How well do first-principles methods describe BaCa4Cu2N4 (P4/ncc)?

### Volume
| source | value | notes |
|---|---|---|
| expt. | 19.39 Å³/atom | diffraction |
| HSE | 19.21 Å³/atom | calculated |
| r²SCAN | 19.11 Å³/atom | calculated |